Calculated properties

| crystal | space group | case | theory | remark | result | lab value |
|---|---|---|---|---|---|---|
| RhPdO2 | R-3m | - | HSE12s | - | electronic DOS in a window of about ±0.4 eV centered on the Fermi energy 0.092 states/eV per atom | - |
| AlB$_{2}$ | P6/mmm | - | BEEF-vdW | - | electronic DOS in a window of about ±0.4 eV centered on the Fermi energy 0.125 states/eV per atom | - |
| ordered Ta$_{0.5}$Nb$_{0.5}$Co$_{2}$Al$_{3}$ | I4/mmm | (100) in-plane biaxial strain of +1%, no out-of-plane cell relaxation | optB88-vdW | - | electronic DOS in a window of about ±0.4 eV centered on the Fermi energy 0.534 states/eV per atom | - |
| ordered SrScIn$_{0.75}$Ga$_{0.25}$ | I4mm | +2% axial strain in the [110] direction | PBEsol | - | electronic DOS in a window of about ±0.4 eV centered on the Fermi energy 0.762 states/eV per atom; strain energy E$_{s}$ 1.280 meV atom⁻¹; uniaxial stress (+ tensile, − compressive) 0.934 GPa | - |
| Zn$_{2}$HgSnS$_{4}$ | Pmm2 | - | PBEsol | - | electronic DOS in a window of about ±0.4 eV centered on the Fermi energy 0.170 states/eV per atom; maximum zone-centre vibrational frequency of the computational cell 253.2 cm-1 | - |
| ordered Cd$_{0.5}$Hg$_{0.5}$TlCl | P-4m2 | - | vdW-DF3-opt1 | doubtful | electronic DOS in a window of about ±0.4 eV centered on the Fermi energy 0.085 states/eV per atom | - |
| BaZn$_{2}$BiP | F222 | - | PBEsol | - | electronic DOS in a window of about ±0.4 eV centered on the Fermi energy 0.262 states/eV per atom; maximum zone-centre vibrational frequency of the computational cell 214.9 cm-1; BaZn$_{2}$Bi$_{2}$–BaZn$_{2}$P$_{2}$ mixing energy (I4/mmm endmembers as reference) 87.40 meV atom⁻¹ | - |
| pyrochlore Lu$_{2}$V$_{2}$O$_{7}$ | Fd-3m | under 3 GPa pressure | r2SCAN | - | electronic DOS in a window of about ±0.4 eV centered on the Fermi energy 0.222 states/eV per atom; spin polarisation of the electronic states near the Fermi level 99.97 %; largest on-site spin moment 0.884 μB | Lu2V2O7 (Fd-3m) at ambient pressure: ordered moment = 0.97 μB (powder, for V, 5 K, SQUID saturation moment per V) |
| BaSr$_{2}$Si$_{6}$ | R-3 | - | r2SCAN | - | electronic DOS in a window of about ±0.4 eV centered on the Fermi energy 0.205 states/eV per atom; G$_{VRH}$ 38.76 GPa; Young's modulus (Voigt–Reuss–Hill average) 95.29 GPa; maximum zone-centre vibrational frequency of the computational cell 411.8 cm-1; BaSi$_{2}$–SrSi$_{2}$ mixing energy (P-3m1 endmembers as reference) 6.031 meV atom⁻¹; VRH Poisson's ratio 0.229 | - |
| Hf$_{2}$TiZr$_{6}$Ag$_{3}$ | Cmmm | (001) in-plane biaxial strain of +3%, no out-of-plane cell relaxation | WC | - | electronic DOS in a window of about ±0.4 eV centered on the Fermi energy 0.959 states/eV per atom | - |
| Hf$_{2}$Ti$_{3}$VN$_{6}$ | P-3m1 | - | r2SCAN | - | electronic DOS in a window of about ±0.4 eV centered on the Fermi energy 0.491 states/eV per atom | - |
| GeTe$_{2}$ | P2$_{1}$/c | in the unit cell of SiTe$_{2}$ | rVV10 | - | electronic DOS in a window of about ±0.4 eV centered on the Fermi energy 0.371 states/eV per atom | - |
| La$_{8}$AgAuAl$_{2}$ | I4/mmm | under +3% shear between [100] and [001] | r2SCAN | - | electronic DOS in a window of about ±0.4 eV centered on the Fermi energy 0.963 states/eV per atom; strain energy E$_{s}$ 2.247 meV atom⁻¹; shear stress 0.787 GPa | - |
| Fe2Sb2O7 | C2/m | - | PBEsol+SOC | not the ground state | electronic DOS in a window of about ±0.4 eV centered on the Fermi energy 0.493 states/eV per atom; largest on-site spin moment 3.704 μB; largest single-atom μ$_{orb}$ (magnitude) 0.061 μB | - |
| Sr$_{2}$SnSi$_{2}$ | P2/m | - | vdW-DF3-opt2 | - | electronic DOS in a window of about ±0.4 eV centered on the Fermi energy 0.413 states/eV per atom | - |
| Au$_{2}$InO$_{4}$ | I4$_{1}$/a | in the unit cell of Cu$_{2}$InO$_{4}$ | HSE06 | - | electronic DOS in a window of about ±0.4 eV centered on the Fermi energy 0.332 states/eV per atom | - |
| Ba10InGa | I4/mmm | - | PBEsol | - | electronic DOS in a window of about ±0.4 eV centered on the Fermi energy 1.394 states/eV per atom; G$_{VRH}$ 7.40 GPa; Young's modulus (Voigt–Reuss–Hill average) 18.03 GPa; maximum zone-centre vibrational frequency of the computational cell 104.5 cm-1; Ba$_{5}$Ga–Ba$_{5}$In mixing energy (P4/mmm endmembers as reference) 3.919 meV atom⁻¹; VRH Poisson's ratio 0.218 | - |
| Ca4Co4BCSi2 | C2/m | - | r2SCAN | - | electronic DOS in a window of about ±0.4 eV centered on the Fermi energy 0.452 states/eV per atom; maximum zone-centre vibrational frequency of the computational cell 935.1 cm-1; Ca$_{2}$Co$_{2}$CSi–Ca$_{2}$Co$_{2}$BSi mixing energy (Immm endmembers as reference) 1.211 meV atom⁻¹ | - |
| Ti$_{3}$W$_{2}$Al | P4/mmm | - | HSE06 | - | electronic DOS in a window of about ±0.4 eV centered on the Fermi energy 0.704 states/eV per atom; maximum zone-centre vibrational frequency of the computational cell 335.0 cm-1 | - |
| Pt4AlGa3Ge4 | P-43m | -2% uniaxial strain along [001] | HSE06 | - | electronic DOS in a window of about ±0.4 eV centered on the Fermi energy 0.251 states/eV per atom; strain energy E$_{s}$ 1.174 meV atom⁻¹; uniaxial stress (+ tensile, − compressive) -1.130 GPa | - |
| Sn2S3 | C2/m | - | HSEsol | - | electronic DOS in a window of about ±0.4 eV centered on the Fermi energy 0.339 states/eV per atom | - |
| ordered NbNiSi$_{0.5}$Ge$_{0.5}$ | Imma | - | TM | - | electronic DOS in a window of about ±0.4 eV centered on the Fermi energy 0.708 states/eV per atom; NbNiSi–NbNiGe mixing energy (P4/nmm endmembers as reference) 3.341 meV atom⁻¹ | - |
| Ta2HfAl9 | Fmmm | - | HSE06 | - | electronic DOS in a window of about ±0.4 eV centered on the Fermi energy 0.193 states/eV per atom | - |
| CuAg$_{2}$Sn | C2/m | - | SOGGA | - | electronic DOS in a window of about ±0.4 eV centered on the Fermi energy 0.300 states/eV per atom | - |